{"formula": "LiHgC₁₂", "sg": "P6/mmm", "xc": "RPBE", "remark": "doubtful: it relaxed to a cell whose proportions differ from the given one's by over 8%", "ΔEf [eV/atom]": -0.2}
{"formula": "Tl₂As₂TiS₆", "sg": "P3̄", "xc": "PW91", "ΔEf [eV/atom]": -0.6}
{"formula": "Pb2SSe", "sg": "R-3m", "case": "at 2 GPa", "xc": "MACE-MPA-0 (machine-learned potential)", "volume per atom [Å^3/atom]": 28}
{"formula": "ordered Ba₀.₅Sr₀.₅ZrO₃", "sg": "Amm2", "case": "(010) plane strained biaxially by +3%", "xc": "PET-OMat-S (machine-learned potential)", "volume per atom [Å^3/atom]": 15}
{"formula": "Co₄Ni₃Al₇", "sg": "P3m1", "xc": "SevenNet-l3i5 (machine-learned potential)", "elastic tensor component C44 [GPa]": 46.01, "VRH Poisson's ratio": 0.365, "longitudinal sound speed in the polycrystalline material [km/s]": 5.985, "aggregate shear-wave velocity VS [km/s]": 2.755, "ΘD (elastic) [K]": 393.6}
{"formula": "Hg₃S₂Se", "sg": "P3̄m1", "xc": "WC", "remark": "doubtful: it includes the strain energy of another functional's geometry", "ΔEf [eV/atom]": -0.1}
{"formula": "BeZnSe₂", "sg": "R3m", "xc": "PBEsol", "static dielectric constant κ": 9}
{"formula": "Cs₂TlBiBr₆", "sg": "Fm3̄m", "case": "(001) plane strained biaxially by -2.4%", "xc": "PBE", "conduction-band effective mass [m0]": 0.24}
{"formula": "ErNi₂B₂", "sg": "C2/c", "xc": "PBE", "lattice constant a [Å]": 8.362, "cell length b [Å]": 5.197, "unit cell dimension c [Å]": 6.861, "∠(a, c) of the conventional cell [°]": 126.9}
{"formula": "HfGe2Si3N8", "sg": "C2", "xc": "HSE06@PBE", "theoretical Eg (direct) [eV]": 3.365}
{"formula": "antimony(III) oxide", "sg": "Fdd2", "case": "in the unit cell of Au₂O₃", "xc": "r2SCAN", "hole conductivity effective mass (directional harmonic mean) [m0]": 0.394}
{"formula": "ordered ZnZr₀.₅Ti₀.₅O₃", "sg": "C2/m", "case": "(001) plane strained biaxially by -1%", "xc": "LDA", "theoretical Eg (direct) [eV]": 2.396}
{"formula": "ordered Cd₀.₅Zn₀.₅In₂O₄", "sg": "F4̄3m", "xc": "PBEsol", "G_Hill [GPa]": 50.53, "Young's modulus (Voigt–Reuss–Hill average) [GPa]": 135.8, "elastic tensor component C11 [GPa]": 193.9, "elastic tensor component C12 [GPa]": 120.0, "elastic tensor component C44 [GPa]": 62.28}
{"formula": "IrCo₂PdSi₈", "sg": "P4/mmm", "xc": "LDA", "average DOS within approximately ±0.4 eV of the Fermi level [states/eV per atom]": 0.283}
{"formula": "ordered Hf₀.₂₅Zr₀.₇₅O₂", "sg": "P4̄m2", "case": "(001) plane strained biaxially by +0.5%", "xc": "PBEsol", "strain perpendicular to the (001) plane [%]": -0.203}
{"formula": "ScInO₃", "sg": "R3c", "xc": "PBE", "theoretical E_gap [eV]": 2.7}
{"formula": "ordered GaP₀.₂₅As₀.₇₅", "sg": "Pm", "case": "under 2 GPa", "xc": "PBEsol+D3", "volume per atom [Å^3/atom]": 21}
{"formula": "Na2Mn3Te3O16", "sg": "C2", "xc": "r2SCAN", "net magnetization [μ_B/atom]": 0.4}
{"formula": "K2MgH4", "sg": "I4/mmm", "case": "+3.6% biaxial strain in the (001) plane", "xc": "PBEsol", "theoretical Eg (direct) [eV]": 3.713}
{"formula": "thallium hexachlorostannate", "sg": "Fm3̄m", "case": "(110) plane strained biaxially by +0.8%", "xc": "PBE", "volume per atom [Å^3/atom]": 30, "experiment": "unstrained Tl2SnCl6 (Fm-3m): volume 27.53 Å³/atom (diffraction)"}
{"formula": "boron nitride", "sg": "P6̄m2", "case": "(0001) plane strained biaxially by +1%", "xc": "GFN1-xTB (tight binding)", "volume per atom [Å^3/atom]": 9, "experiment": "unstrained BN (F-43m): volume 5.91 Å³/atom (diffraction)"}
{"formula": "silver indium telluride", "sg": "P4̄m2", "xc": "PBE", "ΔEf [eV/atom]": -0.3, "experiment": "AgInTe2 (I-42d): formation enthalpy -115 kJ/mol (at 298 K, by electromotive force measurements)"}
{"formula": "Au₇Ag", "sg": "Pmmm", "xc": "PBE+D3(BJ)+SOC", "electronic density of states at the Fermi level N(EF) [states/eV per atom]": 0.313}
{"formula": "TaNi₃Cu₃Ga", "sg": "Pmmm", "case": "under uniaxial strain of -1.6% in the [100] direction", "xc": "PBEsol", "average DOS within approximately ±0.2 eV of the Fermi level [states/eV per atom]": 1.019, "strain energy per atom [meV atom⁻¹]": 0.748}
{"formula": "Hf₃SiO₈", "sg": "I4̄2m", "xc": "PBEsol", "mass density [g/cc]": 9.229, "mean NN distance [Å]": 1.879, "lattice constant a [Å]": 4.912, "unit cell dimension c [Å]": 10.31, "average distance from the Si site to its 4 nearest neighbors [Å]": 1.673}
{"formula": "V₄InC₃", "sg": "P6₃/mmc", "xc": "MACE-MPA-0 (machine-learned potential)", "volume per atom [Å^3/atom]": 11}
{"formula": "Ti₂TaVC₄", "sg": "C2/m", "case": "(001) plane strained biaxially by -3%", "xc": "GFN1-xTB (tight binding)", "volume per atom [Å^3/atom]": 8}
{"formula": "ordered BaHf₀.₅Zr₀.₅O₃", "sg": "Fm3̄m", "xc": "HSE06@PBE", "theoretical E_gap [eV]": 5.2}
{"formula": "cupric oxide", "sg": "Fm3̄m", "case": "under 4 GPa", "xc": "r2SCAN", "volume per atom [Å^3/atom]": 9, "experiment": "CuO (C2/c) at ambient pressure: volume 10.13 Å³/atom (diffraction)"}
{"formula": "CuBiPI", "sg": "R3m", "xc": "PBEsol", "remark": "without LO-TO splitting", "highest phonon wavenumber at q = 0 (without LO–TO splitting) [cm^-1]": 271}
{"formula": "RuNbO₄", "sg": "Cmmm", "xc": "r2SCAN", "remark": "doubtful", "volume per atom [Å^3/atom]": 11}
{"formula": "Ba2TiRuO6", "sg": "Amm2", "case": "+1.5% biaxial strain in the (001) plane", "xc": "PBEsol+U", "remark": "doubtful", "net magnetization [μ_B/atom]": 0.0}